[r2SCAN+rVV10] Nb6C7 in P-3m1, no. 164: magnetic moment = 0.00 μB/atom
[r²SCAN] Zr7Sn in P4/mmm, no. 123: magnetic moment = 0.00 μB/atom
[r2SCAN+rVV10] AtCl4 in I41/amd, no. 141: magnetic moment = 0.00 μB/atom
[PBEsol] SrAcIn in I4mm, no. 107: magnetic moment = 0.00 μB/atom
[r²SCAN] MgAgZn in Imma, no. 74: magnetic moment = 0.00 μB/atom
[r2SCAN+D4] LiAu2PS4 in I222, no. 23: magnetic moment = 0.00 μB/atom
[r²SCAN] CsBaF3 in Cmcm, no. 63: magnetic moment = 0.00 μB/atom
[r²SCAN] UB2 in P6/mmm, no. 191 (remark: the magnetic order is undecided): magnetic moment = 0.40 μB/atom
[PBEsol] HoAgSb2 in P4/nmm, no. 129 (remark: 4f moments left out): magnetic moment = 0.00 μB/atom [expt.: saturation moment per atom 2.175 μB (in a saturating field, in the basal plane, 2 K, magnetisation)]
[r²SCAN] NaSi2BO6 in P1, no. 1: magnetic moment = 0.00 μB/atom
[PBE] BaSn4SbSe4 in R-3m, no. 166: magnetic moment = 0.00 μB/atom
[r²SCAN] Li3LaSbAs in P2/m, no. 10: magnetic moment = 0.00 μB/atom